First-principles data

Task: estimate the r²SCAN+D3(BJ) result for rhombohedral intermetallic HgPb [R-3m, no. 166].
Answer: density of states within about 0.2 eV of the Fermi level 0.439 states/eV per atom and mean Fermi velocity 10.37 10⁵ m/s

Task: estimate the LDA result for grattarolaite (Fe₃O₇P) [R3m, no. 160] (remark: not the ground state).
Answer: largest spin moment on one atom 4.160 μB
Measurements on it find an ordered moment of 4.14 μB (for Fe, at 4.5 K, by neutron diffraction, on a powder).

Task: estimate the GGA-PBEsol result for orthorhombic PtSi [Pnma] (+2% biaxial strain in the (001) plane) (remark: without LO-TO splitting).
Answer: highest zone-center phonon frequency 398 cm⁻¹

Task: estimate the GGA-PBE result for hcp Ag.
Answer: lattice constant a 2.916 Å, lattice constant c 4.845 Å, density 10.04 g/cm³ and mean distance to the nearest neighbour 2.916 Å
As measured, it has a = 2.93, c = 4.79 Å (diffraction). As measured, Ag (phase not stated) has a density of 10.5 g/cm³ (293 K, cubic).

Task: estimate the r²SCAN+rVV10 result for orthorhombic BP [Fmm2, no. 42].
Answer: formation energy -0.06 eV per atom
When BP (cubic, F-43m) is measured, the formation enthalpy is -29 kcal/mol (295 K, from violet phosphorus).

Q: What does GGA-PBEsol give for MoRuN2 [P3m1] (at 10 GPa)?
A: The theoretical band gap is 0.00 eV.

Task: estimate the PET-MAD-S 1.6 (machine-learned potential) result for trigonal scandium gallium aluminum nitride Sc₃Ga₂Al₃N₈ [P3m1, no. 156].
Answer: bulk modulus 173 GPa

Task: estimate the GGA-PBE result for WMo [Cmmm].
Answer: formation energy 0.00 eV per atom